r2SCAN predicts that WTc₃AlB₄ (#44) has a theoretical band gap of 0.00 eV.
HSE06 gives Sr2SiSeS3 (P21) a theoretical band gap of 4.10 eV.
HSE06 gives BiRhTe (#198) a theoretical band gap of 0.38 eV.
HSE06 gives LiVIrGa (F-43m) a theoretical band gap of 1.02 eV.
HSE06 predicts that CuZn₂GaTe₄ (#111) has a theoretical band gap of 0.96 eV.
HSE06 predicts that K₃AgO (#221) has a theoretical band gap of 1.42 eV.
HSE06 gives K3RhH4F10 (P-1) a theoretical band gap of 4.51 eV.
G0W0 with spin-orbit coupling gives Li2PtH4 (I4/mmm) a theoretical band gap of 2.10 eV.
HSE06 gives Sr₂BiScO₆ (#148) a theoretical band gap of 3.78 eV.
HSE06 predicts that CaI₃(SCN) (#11) has a theoretical band gap of 1.75 eV.
evGW0 predicts that Cd₂PI (#122) has a theoretical band gap of 2.36 eV.
DD-r2SCANH gives Sc₂(CN₂)₃ (#167) a theoretical band gap of 5.54 eV.
r2SCAN predicts that K2Na3NpO6 (C2/m) has a theoretical band gap of 1.46 eV.
As measured, BiIO4 (Pca21) has an optical gap of 3.27 eV (indirect, hydrothermal photocatalyst powder, UV-vis diffuse reflectance Tauc). HSE06 gives BiIO₄ (#20) a theoretical band gap of 3.72 eV.
In experiments on HfO2 (phase not stated), the band gap is 5.8 eV (approximate). HSE06 gives HfO₂ (#29) a theoretical band gap of 6.08 eV.
PBE predicts that Ba₂MgSi (#129) has a theoretical band gap of 0.00 eV.
HSE06 gives La₁₇Sc₁₅O₄₈ (#2) a theoretical band gap of 5.62 eV.
DD-r2SCANH with spin-orbit coupling predicts that KGa₅Sn₈O₁₆ (#82) has a theoretical band gap of 4.34 eV.
DD-r2SCANH with spin-orbit coupling gives K2NiF4-type Ba₂ZrS₄ a theoretical band gap of 1.76 eV.
GW (G₀W₀@r2SCAN) predicts that Na2CdO2 (Pbcn) has a theoretical band gap of 2.89 eV.
HSE06 gives ThSiO4 (P21/c) a theoretical band gap of 6.92 eV.
As measured, Ag2BaSnSe4 (I222) has a band gap of 1.42 eV (orthorhombic). HSE06 predicts that Ag₂BaSnSe₄ (#23) has a theoretical band gap of 0.87 eV.
In the lab, Hg3AsSe4I (P63mc) shows an optical gap of 2.13 eV (taken as an indirect gap, at an unstated temperature, from a Tauc plot of absorption, on a single crystal). HSE06+D3 predicts that Hg₃AsSe₄I (#186) has a theoretical band gap of 2.01 eV.
r2SCAN+U gives Li₉Cr₂F₁₅ (#8) a theoretical band gap of 4.07 eV.
HSE06 predicts that CsNaTiO₃ (#63) has a theoretical band gap of 5.16 eV.
Experiment gives Ag5PS4Cl2 (Amm2) an optical gap of 2.71 eV (at room temperature, by diffuse reflectance). HSE06 gives Ag5PS4Cl2 (Amm2) a theoretical band gap of 2.58 eV.
In experiments on B2O3 (amorphous), the optical gap is 7.2 eV. r2SCAN+rVV10 gives B₂O₃ (#145) a theoretical band gap of 7.09 eV.
HSE06 gives In₃AsS₃ (#38) a theoretical band gap of 1.51 eV.
HSE06 predicts that BaAuHSe (#160) has a theoretical band gap of 3.50 eV.
Measurements on AgScO2 (R-3m) find an optical gap of 3.8 eV (powder, diffuse reflectance). DD-r2SCANH with spin-orbit coupling gives delafossite AgScO₂ (#166) a theoretical band gap of 4.00 eV.
HSE06 gives NaN₃ (#166) a theoretical band gap of 5.34 eV.
G0W0 with spin-orbit coupling gives LiLaS₂ (#166) a theoretical band gap of 3.34 eV.